According to PW91, CdAg3 [I4/mmm] has a calculated band gap of 0.00 eV.

At the Tersoff (force field) level, ordered Ge<sub>0.25</sub>Si<sub>0.75</sub> [Fmm2, #42] ([001] axis strained uniaxially by -0.5%) shows a lowest optical phonon at the zone centre (negative if imaginary) of 207.4 cm⁻¹.

In experiments on O2Zr (Fm-3m), the volume is 10.99 Å³/atom (diffraction). According to AM05+SOC, cubic O<sub>2</sub>Zr [Fm-3m, #225] has a volume of 10.8 Å³/atom.

According to PBEsol, Sn3GeO8 [Pmmm] (-0.5% biaxial strain in the (001) plane) has a mean electron mass of 0.18 m_e.